CrHfCN in R3m | MS2 (remark: not the ground state; doubtful: it includes the strain energy of another functional's geometry) | E$_{form}$ -0.8 eV per atom
nickel monoxide (NiO) in R$\bar{3}$m | PBE | maximum atom-resolved spin moment 1.350 μB; vs expt.: ordered moment = 2 μB (rhombohedral, for Ni, neutron diffraction)
La$_{3}$AlO$_{6}$ in R32 | LDA (remark: doubtful) | hole conductivity effective mass (directional harmonic mean) 2.454 m_0
GdPtAl in Pnma | PBE+U | E$_{form}$ -1.1 eV per atom
Zn$_{3}$InGaO$_{6}$ in R3m | r2SCAN | computed bandgap energy 1.4 eV; vs expt.: Zn3InGaO6 (amorphous): optical gap = 2.95 eV (298 K, nominal target composition, film Zn content differs, Tauc plot)
ordered Hf$_{0.25}$Ti$_{0.75}$S$_{2}$ in I$\bar{4}$2m | AM05 (remark: doubtful: it includes the strain energy of another functional's geometry) | E$_{form}$ -1.1 eV per atom
MnFe$_{2}$Ni$_{9}$ in P4/mmm | MEAM (force field) | G$_{H}$ 85.91 GPa | Hill-averaged Young's modulus 222.8 GPa | second-order elastic constant C$_{11}$ 266.8 GPa | second-order elastic constant C$_{12}$ 139.5 GPa | second-order elastic constant C$_{13}$ 139.7 GPa | second-order elastic constant C$_{33}$ 269.7 GPa
Ge$_{2}$HfN$_{4}$ in Cc, biaxial ε$_{∥}$ = +1%, (100) plane | PBEsol | elastic strain energy 2.692 meV per atom | mean in-plane stress σ$_{∥}$ (positive = tensile) 3.669 GPa
iron monoboride (FeB) in Pnma | r2SCAN | net magnetization 0.9 μ_B/atom; vs expt.: saturation moment per atom = 0.56 μB (FeB type, bulk magnetic measurements)
calcium sulphate (CaSO$_{4}$) in F$\bar{4}$3m, +2% [111] uniaxial strain | PBE | length of lattice vector a 8.535 Å | crystal density 1.455 g/cm^3 | average nearest-neighbor distance 1.605 Å | shortest O nearest-neighbour distance 1.483 Å | longest O–neighbour distance in the first coordination sphere 1.484 Å | avg. transverse strain ε$_{T}$ -0.846 %; vs expt.: unstrained CaSO4 (anhydrite, Cmcm): density = 2.9 g/cm³ (given as specific gravity)
Fe$_{2}$Cu$_{5}$Al in Pbam | PBE | volume per atom 12 Å³ per atom
tantalum(V) oxide (Ta$_{2}$O$_{5}$) in Pmmn, biaxial ε$_{∥}$ = +1.5%, (010) plane | PBE | hole conductivity effective mass (directional harmonic mean) 2.474 m_0 | elastic strain energy 5.263 meV per atom | mean in-plane stress σ$_{∥}$ (positive = tensile) 4.078 GPa
Au$_{2}$AsPO$_{8}$ in C2 | SCAN | computed lowest direct bandgap 2.215 eV
InGaC$_{3}$N$_{6}$ in R3c | PBEsol | length of lattice vector a 5.856 Å | length of lattice vector c 28.30 Å | crystal density 3.611 g/cm^3 | average nearest-neighbor distance 1.389 Å
CdHgI4 in P-4m2 | HSE06@PBE | computed bandgap energy 2.4 eV
ferroelectric LiNbO3 in R3c | MACE-MPA-0 (machine-learned potential) (remark: without LO-TO splitting) | maximum zone-center phonon frequency (no LO-TO splitting) 844 cm-1; vs expt.: LiNbO3 (R-3): highest zone-centre phonon = 738 cm⁻¹ (powder, Raman scattering)
Zr2Ti2NbN5 in Immm | PBEsol | density of states within about 0.2 eV of the Fermi energy 0.403 states/eV per atom
ordered HgS$_{0.5}$Se$_{0.5}$ in P3m1, biaxial ε$_{∥}$ = +2%, (0001) plane | Stillinger-Weber (force field) | elastic strain energy 6.378 meV per atom | mean in-plane stress σ$_{∥}$ (positive = tensile) 1.894 GPa
rock-salt manganese(II) telluride in Fm$\bar{3}$m, cell parameters taken from CrTe | PBE | density of states within about 0.2 eV of the Fermi energy 0.677 states/eV per atom | average v$_{F}$ 5.136 10⁵ m/s | spin polarization around the Fermi energy -24.72 % | G$_{H}$ 29.46 GPa | Hill-averaged Young's modulus 72.23 GPa | second-order elastic constant C$_{11}$ 103.1 GPa; vs expt.: MnTe (F-43m): Young's modulus = 34 GPa (film, nanoindentation on the)
ZrSnS$_{4}$, two-dimensional structure, biaxially strained in plane by +0.5% | PBE | hole conductivity effective mass (directional harmonic mean) 0.349 m_0 | elastic strain energy 0.458 meV per atom | mean in-plane 2D stress (positive = tensile) 0.389 N/m
YTiO3 in R-3c | PBEsol | crystal density 5.415 g/cm^3 | average nearest-neighbor distance 2.042 Å | length of lattice vector a 5.531 Å | length of lattice vector c 12.83 Å | average nearest-neighbor distance at the 6-coordinate Ti site 2.000 Å
Bi$_{2}$Se in P$\bar{3}$m1, biaxial ε$_{∥}$ = +1.2%, (10$\bar{1}$0) plane | PBEsol | volume per atom 30 Å³ per atom
Hf2ZrS6 in R-3, +2.25% biaxial strain in the (0001) plane | PBE0@PBE | computed lowest direct bandgap 3.294 eV
tungsten disulphide (WS$_{2}$) in P6$_{3}$/mmc, biaxial ε$_{∥}$ = +2.4%, (0001) plane | GFN1-xTB (tight binding) | elastic strain energy 13.96 meV per atom | mean in-plane stress σ$_{∥}$ (positive = tensile) 5.250 GPa